Calculated properties

LaIrO5 in C2/c was studied in r²SCAN, where its density of states within about 0.4 eV of the Fermi level equals 0.416 states/eV per atom, its spin polarisation near the Fermi level equals 32.33 % and its largest spin moment on one atom equals 0.652 μB. A slab cut parallel to the (10$\bar{1}$0) plane of Nb$_{4}$V$_{2}$C$_{3}$ (t$_{film}$ ≈ 9 Å, surface ∥ parent {11-20}_hex, Ta replacing the outermost Nb) was studied in HSE, where its theoretical band gap equals 0.00 eV. A neutral Fe vacancy defect (VFe) in CaFeO$_{2}$Cl in C2/m (relative to the pure elements, supercell of 30 atoms) was studied in r2SCAN+rVV10 (remark: not the ground state; doubtful: it includes the strain energy of another functional's geometry), where its formation energy equals 4.48 eV. Bi replacing S (BiS) in chalcopyrite CuInS$_{2}$ in I$\bar{4}$2d (1 of 16 replaced) was studied in SCAN+rVV10 (remark: doubtful: it includes the strain energy of another functional's geometry), where its substitution energy equals 2.36 eV. Within r2SCAN+rVV10, MnPtSeS$_{3}$ in Pm (remark: not the ground state) is found to have a bulk modulus of 39 GPa. Within HSE06@PBE, a neutral In vacancy defect (VIn) (4-fold site) in In$_{2}$GaAlO$_{6}$ in P1 (supercell of 30 atoms) (remark: doubtful) is found to have a theoretical widest gap near the Fermi level of 1.379 eV. Within r²SCAN, Sc$_{2}$S$_{2}$Se in Immm is found to have a formation energy of -2.14 eV/atom. Within DSH, Cs4Sb2O5 in Cm is found to have a theoretical band gap of 5.20 eV. MnPdTe$_{4}$ (010) in C2/m (8.0 Å slab) was studied in r²SCAN, where its work function equals 4.57 eV. A neutral Ba vacancy defect (VBa) in BaSrSi in F$\bar{4}$3m (supercell of 24 atoms) was studied in N12, where its largest spin moment on one atom equals 0.094 μB. Within DD-r2SCANH, Zn5S2SeTe2 in R3m is found to have a theoretical widest gap near the Fermi level of 1.702 eV and a theoretical gap between filled and empty levels of 1.702 eV. Within r2SCAN+D3(BJ), Sn$_{4}$SbAs$_{2}$ (101) in I$\bar{4}$2m (10.5 Å slab) is found to have a work function of 4.46 eV. Within HSE, IrPdSi$_{2}$ (010) in P2$_{1}$/m (10.5 Å slab) is found to have a theoretical band gap of 0.00 eV. Within GGA-PBEsol, Pb replacing Ge (PbGe) in Sc$_{3}$CoIn$_{3}$Ge$_{2}$ in P31m (1 of 6 replaced) is found to have a density of states within about 0.4 eV of the Fermi level of 0.475 states/eV per atom. A neutral B vacancy defect (VB) (site 2 of 2) in CaCr$_{2}$B$_{6}$ in Immm (relative to the pure elements, supercell of 27 atoms) was studied in BEEF-vdW (remark: doubtful: it includes the strain energy of another functional's geometry), where its formation energy equals 2.70 eV. SrIrRh$_{2}$In$_{4}$ in C2/m was studied in r²SCAN, where its lattice constant a equals 7.790 Å, its lattice constant b equals 4.493 Å, its lattice constant c equals 10.19 Å, its density equals 9.101 g/cm³, its mean distance to the nearest neighbour equals 2.823 Å and its mean distance from Sr to its 6 nearest neighbours equals 3.372 Å. YRh$_{2}$B$_{2}$C in Fmmm was studied in HSE, where its density of states within about 0.4 eV of the Fermi level equals 0.230 states/eV per atom. Within LDA+U, a neutral O vacancy defect (VO) (4-fold site) in LiNi$_{2}$IO$_{6}$ in R3 (supercell of 40 atoms) is found to have a net spin moment of the cell of 0.000 μB and a largest spin moment on one atom of 1.696 μB. TlNbOF$_{4}$ in C2 was studied in GGA-PBEsol (remark: without LO-TO splitting), where its highest zone-center phonon equals 715 cm-1. Within mBEEF, YNiIn$_{2}$ (001) in Cmcm (7.3 Å slab) (remark: doubtful: it includes the strain energy of another functional's geometry) is found to have a surface energy of 1.33 J/m2. Cl replacing O (ClO) in Ca$_{6}$Mg$_{2}$O in Fm$\bar{3}$m (1 of 4 replaced) was studied in MACE-MPA-0 (machine-learned potential), where its substitution energy equals 3.11 eV. Sc2ZrCoCu2Al3 in Amm2 was studied in r²SCAN, where its volume equals 16.3 Å³/atom. Hf$_{2}$Ti$_{4}$In$_{2}$C (101) in I4/mmm (19.6 Å slab) was studied in GGA-PBEsol, where its theoretical band gap equals 0.00 eV. Br substituting for S (site 3 of 3) in Zn2SSe in Pm (1 in 6) was studied in r²SCAN, where its theoretical widest gap near the Fermi level equals 1.978 eV and its theoretical gap between filled and empty levels equals 0.000 eV. Within GGA-PBEsol, YScCu$_{2}$Ga$_{2}$ in P$\bar{3}$m1 is found to have a formation energy of -0.56 eV/atom. Within r2SCAN+rVV10, MgNiO$_{3}$ (100) in Pnma (7.7 Å slab) is found to have an ionization potential of 6.44 eV. Within SCAN+rVV10, Fe$_{2}$Si in P$\bar{3}$m1 (remark: doubtful) is found to have a density of states within about 0.4 eV of the Fermi level of 0.345 states/eV per atom, a spin polarisation near the Fermi level of 37.13 % and a largest spin moment on one atom of 2.759 μB. Within vdW-DF2, a free-standing 2D crystal of In$_{4}$Se$_{3}$S in P2/m (2-layer slab) (remark: doubtful) is found to have a hole mass (harmonic mean over directions) of 2.795 m_e. Experiment gives Pt2Si (I4/mmm) a volume of 15.49 Å³/atom (diffraction). tetragonal Pt$_{2}$Si was studied in PET-OMat-S (machine-learned potential), where its volume equals 15.7 Å³/atom. VCuAl (001) in P4/nmm (8.4 Å slab) was studied in GGA-PBEsol, where its density of states within about 0.2 eV of the Fermi level equals 0.596 states/eV per atom. Within r²SCAN, a neutral In vacancy (site 4 of 6) in In6GaSb7 in P1 (28-atom cell) is found to have a theoretical gap between filled and empty levels of 0.000 eV. Within mBEEF, Ge replacing As (GeAs) (next to 4 In) in In$_{3}$Ga$_{2}$As$_{2}$Sb$_{3}$ in R3m (1 of 8 replaced) is found to have a theoretical gap between filled and empty levels of 0.000 eV.